First-principles data

compound & symmetry & case & measured & functional & remark & result \\
\hline
Pt$_{12}$Sn$_3$Ti & P4/mmm & - & - & r²SCAN+SOC & - & density of states N(E) averaged over approximately E$_F$ ± 0.4 eV 0.340 states/eV per atom \\
Pt3Li & R-3m & - & - & r2SCAN & - & density of states N(E) averaged over approximately E$_F$ ± 0.4 eV 0.554 states/eV per atom \\
pyrite-type RuSe$_2$ & - & (001) facet, 12.0 Å film & - & PET-MAD-S 1.6 (machine-learned potential) & - & E$_{surf}$ 1.06 J/m² \\
FeGa$_6$Y$_2$ & Fm$\bar{3}$m & - & - & PBEsol & - & density of states N(E) averaged over approximately E$_F$ ± 0.2 eV 0.543 states/eV per atom; spin polarisation near the Fermi level -51.17 %; Voigt–Reuss–Hill shear modulus 36.44 GPa; Young's modulus (Voigt–Reuss–Hill average) 96.97 GPa; C$_{11}$ 205.5 GPa; C$_{12}$ 40.17 GPa \\
Li$_2$MnO$_6$Te & C2 & (100) facet, 7.1 Å film & - & PBEsol & - & magnetic moment per atom 0.30 Bohr magnetons per atom \\
Al$_7$As$_7$InSb & Cm & tin-on-arsenic substitution (site 1 of 7), 1 in 21 & - & r2SCAN & - & unit cell dimension a 13.64 angstrom; lattice parameter b 4.077 angstrom; c 14.33 angstrom; mean dopant-site bond length (CN = 4) 2.619 angstrom; per-atom volume change ΔV/V$_0$ 1.198 % \\
Al$_2$AsGaIn$_3$P$_5$ & Cm & - & - & r2SCAN & - & V/N 23.3 Å^3/atom \\
In4SbSe3 & I4/mmm & (100) surface, 11.8 Å film & - & PET-MAD-S 1.6 (machine-learned potential) & - & E$_{surf}$ 0.25 J/m² \\
TiMoSiGe & Pmm2 & - & - & r²SCAN+SOC & - & density of states N(E) averaged over approximately E$_F$ ± 0.4 eV 0.568 states/eV per atom \\
GaRu$_4$Zr$_3$ & R$\bar{3}$m & silicon-on-gallium substitution, 1 in 4 & - & HSE06 & - & substitution energy -0.39 eV \\
Mo$_{15}$Ta & Pm$\bar{3}$m & neutral tantalum-on-molybdenum antisite (site 1 of 4), 32-atom cell & - & PBEsol & - & density of states N(E) averaged over approximately E$_F$ ± 0.4 eV 0.567 states/eV per atom \\
Ge$_{13}$Si$_3$ & R3m & bismuth-on-germanium substitution (site 9 of 13), 1 in 39 & - & HSE06 & - & calculated maximum bandgap in the neighbourhood of the Fermi energy 0.715 eV; calculated gap between the highest occupied and lowest unoccupied levels 0.000 eV \\
AlIrRhZn & F$\bar{4}$3m & (110) facet, 6.3 Å film & - & optB88-vdW & doubtful & density of states N(E) averaged over approximately E$_F$ ± 0.2 eV 0.595 states/eV per atom \\
Cu$_5$Pd$_2$Rh & I4/mmm & (100) facet, 9.5 Å film & - & HSE06 & - & density of states N(E) averaged over approximately E$_F$ ± 0.2 eV 0.401 states/eV per atom \\
AgCCa$_2$Ni & P4/mmm & nitrogen-on-carbon substitution, 1 in 6 & - & PBEsol & - & density of states N(E) averaged over approximately E$_F$ ± 0.4 eV 0.410 states/eV per atom \\
TlHCl2 & P21/m & - & - & HSE06 & - & calculated E$_g$ 4.40 eV \\
Ba4SbS2 & P21/m & neutral H interstitial, 28-atom cell & - & r2SCAN & - & largest host-atom relaxation distance 0.123 angstrom \\
Al$_2$As$_2$In$_3$P$_3$ & Imm2 & (100) facet, 8.2 Å film & - & WC & - & E$_{vac}$ − E$_{VBM}$ 4.99 eV \\
Nb2Ru3In & P4/mmm & neutral Ru-on-In antisite, 24-atom cell, from the pure elements & - & PET-OMAD-S (machine-learned potential) & - & defect formation energy 1.95 eV \\
Ge$_2$Si$_3$Sn$_3$ & Pmm2 & neutral silicon-on-tin antisite (site 2 of 3), 32-atom cell, from the pure elements & - & SevenNet-0 (machine-learned potential) & - & defect formation energy 0.06 eV \\
Ag$_2$CuS$_4$Si & I$\bar{4}$ & neutral copper vacancy, 32-atom cell, from the pure elements & - & LDA & doubtful: it includes the strain energy of another functional's geometry & defect formation energy 1.59 eV \\
CdHgSSe & Cm & neutral selenium vacancy (next to 1 Cd and 3 Hg), 32-atom cell & - & HSE06 & - & calculated maximum bandgap in the neighbourhood of the Fermi energy 1.500 eV; calculated gap between the highest occupied and lowest unoccupied levels 1.500 eV \\
CaIrY & F$\bar{4}$3m & (110) facet, 7.1 Å film & - & N12-SX & doubtful: it includes the strain energy of another functional's geometry & E$_{surf}$ 0.97 J/m² \\
Nb$_2$NiPt & P4/mmm & palladium-on-nickel substitution, 1 in 8 & - & PBEsol & - & substitution energy -0.29 eV \\
Lu2Pt10AsP & I4/mmm & - & - & r2SCAN & - & E$_{form}$ -0.86 eV per atom \\
Ca2SnTe3 & P-3m1 & (11-20) surface, 11.1 Å film & - & HISS & - & electron affinity χ 3.12 eV \\
Mg2SiO4 & Cmc21 & Re substituting for Mg (4-fold site), 1 in 12 & - & r²SCAN+D3(BJ) & doubtful: it includes the strain energy of another functional's geometry & substitution energy 8.87 eV \\
Ge$_2$SiSn & C222 & lead-on-silicon substitution (site 2 of 2), 8.33% Pb & - & DD-RSH-CAM & doubtful: the k-mesh, or the interpolation on it, may be too coarse & calculated maximum bandgap in the neighbourhood of the Fermi energy 0.716 eV; calculated gap between the highest occupied and lowest unoccupied levels 0.716 eV \\
CoPdPt$_4$ & P4/mmm & - & - & r2SCAN & - & unit cell dimension a 2.734 angstrom; c 11.71 angstrom; density ρ 17.95 g/cm3; average nearest-neighbor distance 2.682 angstrom; average nearest-neighbor distance around Pt (CN = 12) 2.757 angstrom \\
GaAl4N5 & I-4 & (100) surface, 7.0 Å film & - & r2SCAN & - & E$_{surf}$ 4.37 J/m² \\
SrMg2I6 & - & Cl substituting for I (next to 2 Mg and 1 Sr) in a sheet, 1 in 18 & - & r2SCAN & - & electron affinity χ 2.70 eV \\
sillimanite (Al$_2$O$_5$Si) & Pnma & tellurium-on-aluminum substitution (4-fold site), 1 in 16 & undoped Al2O5Si (Pnma): band gap = 9.1 eV (single crystal, XPS valence edge plus core-level electron energy loss onset) & LDA & - & calculated maximum bandgap in the neighbourhood of the Fermi energy 2.733 eV; calculated gap between the highest occupied and lowest unoccupied levels 0.452 eV \\